DFT results

orthorhombic FeSiTa [Pnma] / PBE / lattice constant a: 6.182 Å / lattice constant b: 3.741 Å / lattice constant c: 6.964 Å; vs measured: a = 6.158, b = 3.712, c = 7.086 Å (powder diffraction, on the paper's own axes)
monoclinic InN6Sc5 [C2/m] / PET-MAD-S 1.6+D3(BJ) (machine-learned potential) (remark: without LO-TO splitting) / top optical phonon: 664 cm-1
monoclinic GeO7Sc2Si [Cm], P = 12 GPa / PBEsol / volume: 10.9 Å³/atom
rhombohedral Ga4InSb5 [R3m], +2% biaxial (0001) strain at constant perpendicular cell length / PBEsol / mean distance to the nearest neighbour: 2.685 Å / shortest distance from Ga to its first shell of neighbours: 2.664 Å / longest distance from Ga to its first shell of neighbours: 2.713 Å
orthorhombic C2GdPd2 [Fddd] / PBE+U / lattice constant a: 6.940 Å / lattice constant b: 9.083 Å / lattice constant c: 9.251 Å
trigonal CdMgO4Zn2 [P3m1] / PBEsol / hole mass (harmonic mean over directions): 0.480 m_e / shear modulus (Hill average): 29.22 GPa / Young's modulus (Hill average): 81.72 GPa / elastic constant C11: 178.4 GPa / elastic constant C12: 120.2 GPa
cubic Al2CoCu [Fm-3m] / LDA / density of states within about 0.2 eV of the Fermi level: 0.495 states/eV per atom / mean Fermi velocity: 5.677 10⁵ m/s
monoclinic Mo2S3Te [Cm], under uniaxial strain of +1% in the [001] direction / CHGNet 0.3.0+D3(BJ) (machine-learned potential) / volume: 18.6 Å³/atom
cubic F6K2Si [Fm-3m] / r2SCAN / volume: 14.3 Å³/atom; vs measured: volume 14.99 Å³/atom (diffraction)
tetragonal Cd2Te3Zn [I-4m2], under uniaxial strain of -3% in the [001] direction / PBE+D3(BJ) / mean electron mass: 0.07 m_e
α-As / PBE+D3(BJ) (remark: without LO-TO splitting) / top optical phonon: 238 cm-1; vs measured: highest zone-centre phonon 257 cm⁻¹ (A1g mode, crystalline arsenic, Raman)
trigonal MgS4Zn3 [P3m1] / HSEsol / theoretical band gap: 3.48 eV; vs measured: Zn0.75Mg0.25S (alloy, P63mc): band gap 3.95 eV (film, 300 K, optical transmission)
tetragonal Cl6LiRbSr2 [P4/mmm], P = 3 GPa / PBE (remark: doubtful) / hole mass (harmonic mean over directions): 2.304 m_e
tetragonal Ba2CuO6Tl2 [I4/mmm] / PBE / largest spin moment on one atom: 0.003 μB
trigonal C2SiTa [P3m1] / PBEsol / density: 7.946 g/cm³ / mean distance to the nearest neighbour: 1.963 Å / lattice constant a: 3.207 Å / lattice constant c: 16.41 Å / mean distance from the Ta site to its 4 nearest neighbours: 2.066 Å
hexagonal SeTeV [P-6m2], -1.2% (0001) biaxial strain / rev-vdW-DF2 / lattice constant a: 3.403 Å / lattice constant c: 13.24 Å / density: 6.442 g/cm³ / mean distance to the nearest neighbour: 2.595 Å / shortest distance from Se to its first shell of neighbours: 2.514 Å / longest distance from Se to its first shell of neighbours: 2.514 Å
trigonal B3GaN2P2 [P3m1] / PBE+D3(BJ) / density of states within about 0.2 eV of the Fermi level: 0.180 states/eV per atom
trigonal AlGaN4Sc2 [P3m1] / PBE / mean electron mass: 0.34 m_e
wurtzite SiGe [P63mc] / Tersoff (force field) / shear modulus (Hill average): 56.95 GPa / Young's modulus (Hill average): 140.1 GPa / energy relative to the Cm structure: 0.95 meV/atom
B20 FeSi / PBEsol / energy of formation: -0.61 eV/atom; vs measured: formation enthalpy -80.33 kJ/mol (298 K)
hexagonal C2SiSn [P6_3mc], under uniaxial strain of +1.5% in the [11-20] direction / HSE06@PBE / theoretical band gap: 2.29 eV
MoS4W, nanosheet / PBE / ionization energy: 5.85 eV
Ni3Al4 [C2/m] / PBE / shortest distance from Ni to its first shell of neighbours: 2.402 Å / longest distance from Ni to its first shell of neighbours: 2.519 Å
tolbachite (CuCl2) [C2/m] / r2SCAN+rVV10 / largest spin moment on one atom: 0.551 μB; vs measured: ordered moment 0.5 μB (for Cu, at 2 K, by neutron diffraction, on a powder)